{"formula": "trigonal CV2", "sg": "#164", "expt.": "CV2 (Pbcn): volume 10.99 Å³/atom (diffraction)", "xc": "r²SCAN", "volume [Å³/atom]": 10.8}